YGaSn2(151) (Cmcm, #63) was studied in DFT (r2SCAN), where its electron work function equals 4.13 eV.

Within hybrid DFT (HSE06), La4Ti3O12 (P-1, #2) is found to have a calculated min. direct gap of 4.52 eV. When La4Ti3O12 (R-3) is measured, the band gap is 3.95 eV (powder, diffuse reflectance onset).